Compound, Space group, System, Method, Average volume per atom [Å3/atom], observed
CuSr2LiAs2, "P-6m2, No. 187", -, r²SCAN, 23, -
Zn2BeGe3As6, "C2, No. 5", -, SevenNet-0 (machine-learned potential), 22, -
Sn2InNi3, "P6/mmm, No. 191", -, r²SCAN, 17, -
HfSe2, "R-3m, No. 166", at 2 GPa, rev-vdW-DF2, 24, -
InB3Sb2As2, "Amm2, No. 38", -4.5% biaxial strain in the (001) plane, r²SCAN, 18, -
SrBaFr2F6, "Fm-3m, No. 225", -, OFR2, 23, -
Sn2Au2Sr, "I4/mmm, No. 139", -, optPBE-vdW, 26, -
BaSi2, P6/mmm, -1% biaxial strain in the (11-20) plane, M06-SX, 25, unstrained BaSi2 (P6/mmm): volume 26.87 Å³/atom (diffraction)
Zn4SeS2Te, "Pmm2, No. 25", -, r2SCAN+rVV10, 22, -
zinc blende GaSb, -, -, r2SCAN+D4, 28, -
NbTaGa2O8, "P2, No. 3", -, mBEEF, 11, -
TiFeTe, F-43m, -, PET-OMat-S+D3(BJ) (machine-learned potential), 16, -